Q: What does evGW@r2SCAN give for GeSi9 in Imm2?
A: The calculated direct gap Eg,dir is 1.357 eV.

Q: What does LDA give for Ga5IrTi3 in P-62m, No. 189?
A: The density of electronic states g(E) within roughly 0.2 eV on either side of the Fermi level is 0.670 states/eV per atom.

Q: What does PBEsol give for AlGa3N2As2 in R3m, No. 160 (on the lattice of Ga3AlN2P2)?
A: The lowest ω_opt(Γ) (< 0 if imaginary) is 43.89 cm⁻¹.

Q: What does HSE06 give for Mg2Ca2AsS2Cl in Imm2, No. 44?
A: The lowest ω_opt(Γ) (< 0 if imaginary) is -101.0 cm⁻¹.

Task: estimate the SevenNet-l3i5 (machine-learned potential) result for LaScF6 in Fm-3m.
Answer: bulk modulus K 90 GPa

Task: estimate the r2SCAN result for L21 InCu2Zr.
Answer: V/N 16.3 Å^3/atom
Experimentally, it has a volume of 16.15 Å³/atom (diffraction).

Q: What does HSE12 give for CuSrO2 in Cmmm, No. 65?
A: The density of electronic states g(E) within roughly 0.4 eV on either side of the Fermi level is 0.135 states/eV per atom.

Task: estimate the r2SCAN+D3(BJ)-ATM result for Zn2Be3S5 in R3m, No. 160.
Answer: calculated direct gap Eg,dir 3.746 eV